Calculated properties

Calculations on Ba3SrZnAu (space group Pmm2) with PBEsol yield a volume of 40 Å3/atom.
Calculations on Ba2SbNbO6 (space group C2/m) with SCAN+rVV10 (remark: doubtful) yield a hole effective mass mh* harmonically averaged over directions of 0.303 m0.
With PBEsol, we obtain for BAl2N3 (space group Cc) (+2% biaxial strain in the (100) plane) a volume of 9 Å3/atom.
With PBEsol, we obtain for Na2PtSe2 (space group Cmc21) (+2.4% uniaxial strain along [010]) a volume of 23 Å3/atom.
With HSE06, we obtain for Cs2SeCl4Br2 (space group I4/mmm) (-3% biaxial strain in the (001) plane) a theoretical energy gap of 2.9 eV.
Calculations on SnSi4 (space group C2/m) with PBEsol yield a volume of 23 Å3/atom.
Calculations on Sc5Co4Ni (space group P4/mmm) (+0.8% uniaxial strain along [100]) with SevenNet-l3i5 (machine-learned potential) yield a strain energy of 0.333 meV atom⁻¹ and a σ_uniaxial (tensile > 0) of 0.860 GPa.
Calculations on MgCu2SiS4 (space group Pmn21) with LDA yield a volume of 18 Å3/atom. Experiment gives it a volume of 18.83 Å³/atom (293 K, diffraction).
With MACE-MPA-0 (machine-learned potential), we obtain for Li2CdBr4 (space group P-42m) a volume of 31 Å3/atom.
With OFR2, we obtain for OsP4 (space group C2221) a hole effective mass mh* harmonically averaged over directions of 0.379 m0.
Calculations on RbKZrF6 (space group P312) with SCAN yield a CBM effective mass of 0.76 m0.
With PBEsol+DMFT, we obtain for CaTi2Ir3 (space group P4/mmm) a largest persistent d-electron local moment in the paramagnet of 0.062 μ_B, a maximum instantaneous local moment of a d shell of 1.544 μ_B and a quasi-particle mass in units of the bare band mass of 1.055.
With rVV10, we obtain for Y5C (space group R-3m) a bulk elastic modulus of 50 GPa.
With r2SCAN, we obtain for SiO2 (space group C2221) (+4.5% uniaxial strain along [001]) (remark: doubtful: the cell's symmetry or starting geometry may have kept it from a lower structure) a volume of 16 Å3/atom. Measurements on unstrained SiO2 (C2221) find a volume of 15.08 Å³/atom (diffraction).
Calculations on TaNb5S6 (space group P-31m) (+1% biaxial strain in the (0001) plane) with r2SCAN+SOC yield a volume of 16 Å3/atom.
With PBEsol, we obtain for MgZr2O5 (space group Cmcm) an E_form of -3.3 eV per atom.
Calculations on LaSc2In (space group P4/mmm) with r2SCAN yield a density of states within about 0.2 eV of the Fermi energy of 0.913 states/eV per atom, an average band velocity magnitude at EF of 3.204 10⁵ m/s, a G_VRH of 29.93 GPa, a polycrystalline Young's modulus (Hill) of 73.38 GPa, an elastic tensor component C11 of 79.75 GPa and an elastic tensor component C12 of 23.22 GPa.
With PBEsol, we obtain for CsGeSbBr6 (space group P312) an E_form of -1.0 eV per atom.
Calculations on K3NaSe2 (space group P-4m2) with r2SCAN yield an E_form of -1.3 eV per atom.
With PBEsol, we obtain for Mg3ZnS4 (space group R-3m) (on the lattice of Mg3ZnSe4) a lowest zone-centre optic mode frequency (negative when imaginary) of -65.63 1/cm.
With r2SCAN+D3(BJ), we obtain for BaMgBiF (space group P4/nmm) (+1% biaxial strain in the (001) plane) a theoretical energy gap of 1.4 eV. When unstrained BaMgBiF (LaOAgS-type (1111) tetragonal, P4/nmm) is measured, the band gap is 0.9 eV (powder, diffuse reflectance).
Calculations on Be2Sn2PAs3 (space group C2) (+1.5% biaxial strain in the (001) plane) with HSE06 yield a lowest zone-centre optic mode frequency (negative when imaginary) of 90.12 1/cm.
Calculations on VSb4 (space group C2/c) with HISS (remark: doubtful: it relaxed to a cell whose proportions differ from the given one's by over 8%) yield a magnetic moment of 0.6 μB per atom.
Calculations on LaZn2GaAl (space group Imm2) with MACE-MPA-0 (machine-learned potential) yield a lowest zone-centre optic mode frequency (negative when imaginary) of 67.13 1/cm.
With PBEsol, we obtain for Cs2InGaSe4 (space group C2) a volume of 35 Å3/atom.
With optB88-vdW, we obtain for SnGeCO6 (space group P312) a volume of 9 Å3/atom.
With PBEsol, we obtain for Cu6SiO8 (space group F-43m) a volume of 15 Å3/atom.
Calculations on KBrI2 (space group P63/mmc) with PBEsol yield a volume of 57 Å3/atom.
Calculations on BeMgCd2Te4 (space group P-42m) (-0.8% biaxial strain in the (001) plane) with HSE06 yield a theoretical smallest direct gap of 2.343 eV.
Calculations on Zn3CdTe4 (space group P-43m) with r2SCAN yield a volumetric mass density of 5.635 g/cm³, an avg. NN distance rNN of 2.680 Å, a unit cell dimension a of 6.226 Å, a mean nearest-neighbour (NN) distance of cadmium for a coordination number of 4 of 2.800 Å and a mean nearest-neighbour (NN) distance of zinc for a coordination number of 4 of 2.663 Å.
Calculations on Na4Sn2Se3STe2 (space group P1) with r2SCAN (remark: doubtful) yield a hole effective mass mh* harmonically averaged over directions of 0.711 m0.
Calculations on GeAs2 (space group Pa-3) (on the lattice of SiAs2) with HSE06 yield a density of states within about 0.4 eV of the Fermi energy of 0.199 states/eV per atom.